Ag1 Cd1 In2 Pt2 [P-4m2, No. 115] by PET-OMAD-S (machine-learned potential) (remark: without LO-TO splitting) => ω_max(Γ) 166 cm-1
Ba2 Cl6 Sr1 [P-62m, No. 189], +1.5% shear strain between [1-100] and [0001] by B3LYP => computed Eg (direct) 6.097 eV
Ag2TiSeTe2 [Cmc21] by HISS+SOC => computed Eg 1.06 eV
TlNbO4 [P2/c] by hybrid DFT (HSE06) => average volume per atom 12.7 Å³ per atom
Ba1 Ge1 Ir1 [P4/nmm, No. 129], -1.5% biaxial strain in the (001) plane by HLE17 => average DOS within approximately ±0.2 eV of the Fermi level 0.786 states/eV per atom
ordered Mg0.5Zn0.5S0.75Te0.25 [R3m, No. 160], +1.5% biaxial strain in the (0001) plane by hybrid DFT (HSE06) => unit-cell parameter a 4.094 Å, c-axis length 39.85 Å, theoretical density 3.472 g/cc, avg. NN distance rNN 2.430 Å, shortest bond length from Zn to its first coordination sphere 2.345 Å, longest Zn bond length in the first coordination shell 2.460 Å
ordered HgS0.25Te0.75 [R3m, No. 160], on the lattice of Cd4STe3 by DFT (PBEsol) => average DOS within approximately ±0.2 eV of the Fermi level 0.061 states/eV per atom
Hf2 Ta3 Ti6 Zr1 [Cmmm, No. 65] by r²SCAN+rVV10 => average DOS within approximately ±0.4 eV of the Fermi level 1.362 states/eV per atom
Al1 K1 Si1 [P63/mmc, No. 194] by DFT (LDA) => bulk modulus B 37 GPa
Lu1 Na1 Po2 [R-3m, No. 166], +2.4% uniaxial strain along [11-20], other dimensions held by hybrid DFT (HSE06) => computed Eg 1.73 eV
ordered Hg0.25Cd0.75Te [Amm2, No. 38] by Stillinger-Weber (force field) => average volume per atom 33.9 Å³ per atom
Mg2 Pt3 Si1 [R-3m, No. 166] by DFT (PBEsol) => lowest zone-centre optic mode frequency (negative when imaginary) -45.30 cm-1
F2 O1 Te1 [Pca21, No. 29] by DFT (PBEsol) => computed Eg 2.98 eV
Fe1 V5 [Cmmm, No. 65] by DFT (r2SCAN) => unit-cell parameter a 4.149 Å, cell length b 8.834 Å, c-axis length 4.095 Å, theoretical density 6.871 g/cc, avg. NN distance rNN 2.500 Å
ordered In0.2Ga0.8Bi [I-4m2, No. 119] by SevenNet-l3i5 (machine-learned potential) => bulk modulus B 35 GPa
Al2 Cu1 Ni1 Pt2 Ti2 [P-4m2, No. 115], -2% uniaxial strain along [001] by SG4 => average DOS within approximately ±0.2 eV of the Fermi level 0.633 states/eV per atom, E_strained − E_unstrained 0.608 meV per atom, uniaxial stress σ (positive in tension) -0.730 GPa
RbKAuAs [Ama2] by r²SCAN+D4 => conduction-band effective mass 0.36 m_0
Ag1 In1 Mn1 S3 [P1, No. 1], -1% biaxial strain in the (001) plane by GW (G0W0@r²SCAN) => computed Eg 1.56 eV
Au1 S2 Y1 [P2/m, No. 10] by DFT (PBEsol) (remark: doubtful) => average high-frequency dielectric constant 9.914, polarization-averaged long-wavelength refractive index 3.149
N1 Sn1 V3 [Pm-3m, No. 221] by HSE12s => lowest zone-centre optic mode frequency (negative when imaginary) 152.7 cm-1
O4 V1 Y1 [P4/nbm, No. 125] by rSCAN => computed Eg (direct) 2.567 eV; vs measured: O4 V1 Y1 (I41/amd): optical gap = 3.7 eV (powder, 295 K, inflection point of the photoluminescence excitation edge)
TlAlS2 [I-4m2] by OFR2 => computed Eg (direct) 2.266 eV
CsLuSe2 [P63/mmc] by DFT (PBEsol) (remark: without LO-TO splitting) => ω_max(Γ) 193 cm-1
Cl1 Mg1 O1 [C2/m, No. 12] by MACE-MPA-0+D3(BJ) (machine-learned potential) (remark: without LO-TO splitting) => ω_max(Γ) 888 cm-1